At the r²SCAN level, MgGeN2 (R3m) (remark: doubtful) shows a hole effective mass (harmonic mean over directions) of 0.561 mₑ.
At the r2SCAN+D3(BJ) level, Ca2AlTaO6 (Fm-3m) shows a hole effective mass (harmonic mean over directions) of 1.137 mₑ and a max. Γ phonon freq. (computed cell) of 936.9 cm-1.
According to r2SCAN+D3(BJ), TaMoS3Te (P3m1) (remark: without LO-TO splitting) has a highest phonon wavenumber at q = 0 (without LO–TO splitting) of 405 cm-1.
According to GFN1-xTB (tight binding), ordered In0.25Ga0.5Al0.25As (P3m1) has a volume of 23.7 Å3/atom.
At the OFR2 level, Co7Al (Fm-3m) (uniaxial strain ε = +1.5% along [001]) shows a N(E) within ~0.2 eV of EF of 0.929 states/eV per atom, a degree of spin polarisation around EF of -57.16 %, a largest atomic spin magnetic moment of 1.649 Bohr magnetons, a strain energy of 0.798 meV per atom and a σ (uniaxial, tension positive) of 1.683 GPa.
According to GGA-PBEsol, InAu2AsS4 (P1) (remark: doubtful) has a hole effective mass (harmonic mean over directions) of 0.884 mₑ.
According to GGA-PBEsol, Ta2Co2Ir3Rh (Fmmm) (remark: without LO-TO splitting) has a highest phonon wavenumber at q = 0 (without LO–TO splitting) of 253 cm-1.
According to r2SCAN0, Ga5B3As8 (R3m) has a calculated band gap of 1.65 eV.
According to DD-r2SCANH+SOC, Cs2Ag2TiSe4 (C222) has a calculated smallest direct gap of 3.302 eV.
At the GGA-PBEsol level, AlPOTeSe2 (P1) shows a mean electronic dielectric constant ε∞ of 7.021 and a n∞ (orientational average) of 2.650.
At the DFT-LDA level, La4SnSe3 (I4/mmm) (+1.6% uniaxial strain along [100], other dimensions held) shows a N(E) within ~0.2 eV of EF of 0.412 states/eV per atom.
At the r²SCAN level, Ir2ZnGa (P4/mmm) shows a volume of 13.6 Å3/atom.
Experimentally, AlNbO4 (C2/m) has a thermal conductivity of 2 W/(m K) (polycrystal, 90.6% dense, 298 K, laser flash with DSC heat capacity). At the PET-OMat-S (machine-learned potential) level, AlNbO4 (C2/c) shows a min. optical phonon freq. at Γ (imag. as negative) of 171.1 cm-1, an orientation-averaged phonon thermal conductivity at 300 K of 6.331 W/m-K and an average κL at 300 K (isotopically pure) of 6.333 W/m-K.
At the r²SCAN level, Rb2Al2SiGe (Amm2) (remark: doubtful: two programs disagree under PBEsol) shows a volume of 30.7 Å3/atom.
According to HSE, Y2Ni2Sn (Immm) has a ΔHf of -0.65 eV per atom.
At the BEEF-vdW level, ordered In0.5Al0.5N (I-42d) (-1.5% axial strain along [001] at fixed cross-section) shows a strain energy of 2.018 meV per atom and a σ (uniaxial, tension positive) of -3.119 GPa.